Simulation summary

trigonal AlGa₂AsSb₂ (P3m1, #156) (+0.5% biaxial strain in the (0001) plane) was studied in r2SCAN, where its calculated band gap equals 0.00 eV. monoclinic HfMg₄SiO₈ (C2/m, #12) (+1% uniaxial strain along [010]) was studied in PBE, where its longest O–neighbour distance in the first coordination sphere equals 2.127 Å and its average Poisson strain equals -0.283 %. Within PBEsol, HfZrSe4 (Cmmm) is found to have a ΔE_f of -1.18 eV per atom. Ba3Si6N2O12 (P-3) (-2% uniaxial strain along [1-100]) was studied in PBEsol, where its calculated smallest direct gap equals 4.955 eV. Within r2SCAN, trigonal Pb₃S₂Se (P3̄m1, #164) (remark: doubtful: it includes the strain energy of another functional's geometry) is found to have a ΔE_f of -0.69 eV per atom. TaSb2VO10 (Amm2) (+1.5% biaxial strain in the (010) plane) was studied in PET-MAD-S 1.6 (machine-learned potential), where its strain energy E_s equals 5.342 meV/atom and its mean in-plane stress (negative in compression) equals 3.479 GPa. Within SCAN, orthorhombic TiSrO₃ (Amm2, #38) (on the lattice of BaTiO3) is found to have a calculated band gap of 2.46 eV. As measured, unstrained TiSrO3 (cubic perovskite, Pm-3m) has a band gap of 3.2 eV. MnAu2 (I4/mmm) (at 5 GPa) was studied in PBE (remark: without LO-TO splitting), where its ω_max(Γ) equals 189 cm^-1. Within PBEsol, AgSnN (P63mc) is found to have a density of states N(E) averaged over approximately E_F ± 0.2 eV of 0.048 states/eV per atom. Within PET-OMAD-S (machine-learned potential), hexagonal W₄TaCN₄ (P6̄m2, #187) (+1% biaxial strain in the (0001) plane) is found to have a V/N of 10.4 Å³/atom. monoclinic CsBSe₃ (P2₁/c, #14) (-2% uniaxial strain along [010]) was studied in PBEsol (remark: doubtful: the differences between the cells may be largely numerical noise or rounding), where its average electron effective mass equals 1.02 m0. tetragonal SnSi₂ (I4/mmm, #139) (-2.25% biaxial strain in the (110) plane, other dimensions held) was studied in PBEsol, where its density of states N(E) averaged over approximately E_F ± 0.2 eV equals 0.450 states/eV per atom, its mean magnitude of the group velocity on the Fermi surface equals 12.98 10⁵ m/s and its mean in-plane stress (negative in compression) equals -4.250 GPa. orthorhombic VB₂C₂ (Pbam, #55) was studied in PBE, where its largest single-site spin moment (m_max) equals 0.000 Bohr magnetons. Within RPBE, trigonal ZnPbSeTe (P3m1, #156) is found to have an average electron effective mass of 0.15 m0. Within PBE, rhombohedral ordered Ti₀.₅Zr₀.₅O₂ (R3̄m, #166) (at 3 GPa) is found to have a hole effective mass (harmonic mean over directions) of 0.648 m0. Within PBEsol, rhombohedral InScO₃ (R32, #155) (R32 order with 88% unlike pairs) is found to have an average electron effective mass of 0.33 m0. rhombohedral Nb₅CN₄ (R3̄m, #166) (at 10 GPa) was studied in PBEsol, where its V/N equals 10.3 Å³/atom. Within PET-MAD-S 1.6+D3(BJ) (machine-learned potential), cubic CuCl (Pm3̄m, #221) is found to have an energy per atom referenced to the I41/amd structure of 380.9 meV/atom. Within PBEsol, trigonal TiSi₂C₂Sn (P3m1, #156) (at 4 GPa) (remark: doubtful) is found to have a spin polarization near E_F of 30.01 %. Within SevenNet-0 (machine-learned potential), cubic GaEu₃O (Pm3̄m, #221) (+3% uniaxial strain along [111]) is found to have a strain energy E_s of 4.034 meV/atom and a tension-positive uniaxial stress of 1.765 GPa. WMo (Cmme) (+3% biaxial strain in the (100) plane, other dimensions held) was studied in r2SCAN, where its density of states N(E) averaged over approximately E_F ± 0.2 eV equals 0.493 states/eV per atom, its mean magnitude of the group velocity on the Fermi surface equals 7.261 10⁵ m/s and its mean in-plane stress (negative in compression) equals 18.18 GPa. trigonal ordered CdSe₀.₅Te₀.₅ (P3m1, #156) was studied in MACE-MPA-0 (machine-learned potential), where its C44 equals 10.48 GPa, its isotropic Poisson ratio (VRH) equals 0.343, its v_L (polycrystal) equals 3.144 km s⁻¹, its transverse elastic wave velocity in the polycrystal equals 1.537 km s⁻¹ and its θ_D from elastic constants equals 159.4 K. Within PBE+U, Rb5Fe2CrO6 (I-42d) is found to have a V/N of 21.0 Å³/atom. Within PBE+D3(BJ), monoclinic CdPTe₃ (C2/m, #12) (+3.6% biaxial strain in the (001) plane) (remark: doubtful: the gap is so narrow that the bands may be inverted) is found to have a hole effective mass (harmonic mean over directions) of 0.429 m0. alpha-Sn was studied in PBEsol, where its length of lattice vector a equals 6.522 Å, its crystallographic density D_x equals 5.683 g/cm^3, its average distance from each atom to its closest neighbor equals 2.824 Å, its minimum distance from Sn to its nearest neighbors equals 2.824 Å and its longest Sn–neighbour distance in the first coordination sphere equals 2.824 Å. In experiments on it, a = 6.49 Å (grey, 293 K) and the density is 5.75 g/cm³ (grey, diamond, 298 K). tetragonal Ni₂MnSi (P4/mmm, #123) was studied in LDA, where its spin polarization near E_F equals -30.32 % and its largest single-site spin moment (m_max) equals 3.335 Bohr magnetons. Ba2SrTi3O9 (P4mm) (+1.6% biaxial strain in the (001) plane) was studied in LDA, where its strain energy E_s equals 6.497 meV/atom and its mean in-plane stress (negative in compression) equals 5.644 GPa. tetragonal TiSnPb₂O₆ (P4mm, #99) was studied in PBE, where its ΔE_f equals -1.85 eV per atom. monoclinic NbTaLiNaO₆ (C2, #5) (+2% biaxial strain in the (100) plane) was studied in PBE, where its longest Na–neighbour distance in the first coordination sphere equals 2.483 Å and its strain along the (100) plane normal equals -0.867 %. antiperovskite Na₃OCl (-1% biaxial strain in the (111) plane) was studied in LDA, where its V/N equals 16.7 Å³/atom. Experimentally, unstrained Na3OCl (Pm-3m) has a volume of 18.18 Å³/atom (diffraction). Within PBE, hexagonal Os (P6₃/mmc, #194) (+1% biaxial strain in the (11-20) plane) is found to have a V/N of 14.5 Å³/atom. In experiments on unstrained Os (P63/mmc), the volume is 13.98 Å³/atom (diffraction). Within LDA, hexagonal GaBN₂ (P6̄2m, #189) (at 2 GPa) (remark: doubtful) is found to have a hole effective mass (harmonic mean over directions) of 1.075 m0.